{"compound": "ordered Cd0.5Zn0.5GeO3", "space_group": "R3", "system": "on the lattice of CdZnSn2O6", "method": "HSE06@PBE", "calculated lowest direct band-gap energy E_dir [eV]": 2.504}
{"compound": "Fe5Ni3Pt2", "space_group": "R-3m", "method": "DFT (PBE)", "density ρ [g/cm^3]": 10.99, "mean nearest-neighbour distance [angstrom]": 2.458, "lattice parameter along the a axis [angstrom]": 4.165, "unit-cell edge length c [angstrom]": 25.52, "mean distance between the Ni site and its first-shell neighbors [angstrom]": 2.647}
{"compound": "Nb3AsP2", "space_group": "Cm", "system": "+1.5% biaxial strain in the (001) plane", "method": "LAK", "N(E) within ~0.4 eV of EF [states/eV per atom]": 0.225}
{"compound": "CrMo3O12", "space_group": "Pm", "method": "rev-vdW-DF2", "mean atomic volume [Å³ per atom]": 12.5}
{"compound": "fcc Ni", "method": "DFT (r2SCAN)", "net magnetization [μ_B/atom]": 0.74, "measured": "saturation moment per atom 0.6 μB (bulk)"}
{"compound": "HfSi2O6", "space_group": "C222", "system": "-2.4% biaxial strain in the (100) plane, other dimensions held", "method": "DFT (PBEsol)", "strain energy [meV atom⁻¹]": 14.97, "average in-plane stress (σxx + σyy)/2 (tensile > 0) [GPa]": -5.447}
{"compound": "Zn2GaSc3O8", "space_group": "Cm", "method": "SevenNet-l3i5 (machine-learned potential)", "Hill shear modulus [GPa]": 58.25, "E_Hill [GPa]": 155.1, "ν_VRH": 0.331, "longitudinal sound velocity vl (polycrystalline) [km s⁻¹]": 7.135, "polycrystalline shear wave velocity [km s⁻¹]": 3.585, "θD from the mean sound velocity [K]": 521.0}
{"compound": "Pb4C3Ge", "space_group": "Amm2", "method": "PET-MAD-S 1.6 (machine-learned potential)", "lowest zone-center optical phonon frequency (negative if imaginary) [cm-1]": 35.53}
{"compound": "RuWO5", "space_group": "Amm2", "system": "+1.5% biaxial strain in the (100) plane, other dimensions held", "method": "DFT-LDA", "remark": "doubtful: it includes the strain energy of another functional's geometry", "strain energy [meV atom⁻¹]": 16.55}
{"compound": "Al4B4N7As", "space_group": "Pm", "method": "DFT-LDA", "N(E) within ~0.4 eV of EF [states/eV per atom]": 0.058}
{"compound": "w-BN", "space_group": "P63mc", "method": "DFT-LDA", "mean atomic volume [Å³ per atom]": 5.8, "measured": "BN (F-43m): volume 5.91 Å³/atom (diffraction)"}
{"compound": "InAlP2", "space_group": "P-4m2", "method": "GLLB-SC", "directionally averaged hole effective mass (harmonic mean) [m_0]": 0.302}
{"compound": "ordered Sn0.5Ge0.25Si0.25O2", "space_group": "Pmmm", "method": "MACE-MPA-0 (machine-learned potential)", "Hill shear modulus [GPa]": 105.0, "E_Hill [GPa]": 268.5, "ν_VRH": 0.278, "longitudinal sound velocity vl (polycrystalline) [km s⁻¹]": 7.565, "polycrystalline shear wave velocity [km s⁻¹]": 4.194, "θD from the mean sound velocity [K]": 629.2}
{"compound": "Li3NbS4", "space_group": "P-43m", "system": "+2.25% biaxial strain in the (001) plane", "method": "DFT (PBEsol)", "remark": "without LO-TO splitting", "ω_max(Γ) [cm-1]": 479}
{"compound": "YbNbO4", "space_group": "Cmmm", "method": "MACE-MPA-0 (machine-learned potential)", "compression modulus [GPa]": 122}
{"compound": "InGa3N4", "space_group": "Amm2", "system": "-1% biaxial strain in the (010) plane", "method": "PET-OMat-S+D3(BJ) (machine-learned potential)", "strain energy [meV atom⁻¹]": 2.529, "average in-plane stress (σxx + σyy)/2 (tensile > 0) [GPa]": -3.306}
{"compound": "ZrN", "space_group": "P63/mmc", "system": "+1.6% biaxial strain in the (0001) plane", "method": "DFT (r2SCAN)", "mean atomic volume [Å³ per atom]": 12.4, "measured": "unstrained ZrN (Fm-3m): volume 11.99 Å³/atom (diffraction)"}
{"compound": "Ta2Nb3VN6", "space_group": "P3m1", "method": "PET-MAD-S 1.6 (machine-learned potential)", "remark": "without LO-TO splitting", "ω_max(Γ) [cm-1]": 804}
{"compound": "Hg3Zn3STe5", "space_group": "P3m1", "method": "DFT (PBEsol)", "formation energy per atom [eV/atom]": -0.24}
{"compound": "IrRhCu6", "space_group": "P-6m2", "system": "+1.6% biaxial strain in the (0001) plane", "method": "DFT (PBEsol)", "lattice strain Δd/d0 of the (0001) planes [%]": -1.222}
{"compound": "ordered Sn0.25Si0.75C", "space_group": "P3m1", "method": "DFT (PBE)", "calculated band gap [eV]": 1.05}
{"compound": "ordered HgS0.5Se0.5", "space_group": "Cm", "method": "DFT (PBEsol)", "mean atomic volume [Å³ per atom]": 27.2}
{"compound": "W2MoSe6", "system": "atomically thin sheet, on the lattice of W2MoS6", "method": "DFT (PBEsol)", "E_vac − E_CBM [eV]": 3.68}
{"compound": "CdCuS2", "space_group": "P3m1", "method": "PBE+D3(BJ)", "calculated band gap [eV]": 0.00}